Computed values

Crystal  Space group  System  Method  Remark  Result  observed
orthorhombic HfSn₃O₈  Pmmm  -  DFT-r2SCAN  -  compression modulus 212 GPa  -
tetragonal Fe₃Pt₄Al  P4/mmm  -  DFT-r2SCAN  -  atomic volume 14.0 Å³/atom  -
tetragonal LiCuZnTe₂  P4̄m2  NSP calculation  DFT-HSE06  -  calculated band-gap energy 0.35 eV  -
tetragonal TiFe₂Ni₈Ga₄Ge  P4/mmm  -  DFT-r2SCAN  -  density 8.53 g cm⁻³; energy relative to competing phases 68 meV/atom; crystal binding energy relative to isolated atoms 4.47 eV/atom; DOS at E_F 0.42 per eV per atom  -
tetragonal BeSiN₂  P4̄m2  -  DFT-HSE06  -  calculated band-gap energy 4.71 eV  -
hexagonal HoHI₂  P6₃/mmc  -  r2SCAN+rVV10  -  atomic volume 26.1 Å³/atom  -
monoclinic CuGe₂P₃  Cc  H interstitial  DFT-r2SCAN  -  ΔV on adding one H atom 12.1 Å³; change in the cell's net magnetic moment due to a single hydrogen interstitial 0.00 Bohr magnetons  -
triclinic NiNbO₄  P1̄  -  DFT-HSE06  -  calculated smallest direct gap 2.13 eV  -
Ba6SrPdSn8O24  Pmm2  -  r2SCANh  -  magnetic moment per atom 0.00 Bohr magnetons per atom  -
CaBe3O4  P-62c  -  DFT-r2SCAN  -  magnetic moment per atom 0.00 Bohr magnetons per atom  -
D019 YAl3  P63/mmc  -  DFT-r2SCAN  -  ΔE_f -0.48 eV/atom  formation enthalpy = -185.6 kJ/mol (Calvet calorimetry)
hexagonal ErNb₄Se₈  P6₃/mmc  -  r2SCAN+rVV10  4f moments left out; the magnetic order is undecided  magnetic moment per atom 0.04 Bohr magnetons per atom  -
rhombohedral TlInSeS  R3m  -  r2SCAN+rVV10  -  ΔE_f -0.67 eV/atom  -
rhombohedral Ca₄TiSn₃O₁₂  R3c  -  DFT-HSE06  -  calculated band-gap energy 4.85 eV  -
tetragonal CdZn₁₉Sn₂₀N₄₀  P4̄  -  DFT-HSE06  -  atomic volume 13.6 Å³/atom  -
Hg3Pt2Ir3Te6  Cmcm  -  DFT-r2SCAN  -  magnetic moment per atom 0.00 Bohr magnetons per atom  -
rhombohedral K₂CaHgF₆  R3  -  DFT-r2SCAN  -  atomic volume 18.2 Å³/atom  -
orthorhombic Li₃TaO₄  Pmn2₁  -  DFT-r2SCAN  -  ΔE_f -2.67 eV/atom  -
tetragonal CaPdO₂  P4/mmm  (0 0 1) slab  r2SCAN+rVV10  -  vacuum work function 2.33 eV  -
PdCu3Zn2  C2  no spin  DFT-r2SCAN  -  density 9.32 g cm⁻³; crystal binding energy relative to isolated atoms 3.33 eV/atom; DOS at E_F 0.282 per eV per atom  -
rhombohedral La₂Cu₂Te  R3̄m  (0001) slab  DFT-r2SCAN  -  E_surf 0.80 J/m2  -
K2MgAu9  P2/m  -  DFT-r2SCAN  -  compression modulus 79 GPa  -
monoclinic Fe₃Pd₈  C2/m  (1 1 2) slab  DFT-r2SCAN  -  vacuum work function 4.65 eV  -
trigonal Hf₈Zr₈C₁₂F₉  P3̄m1  -  DFT-r2SCAN  -  magnetic moment per atom 0.00 Bohr magnetons per atom  -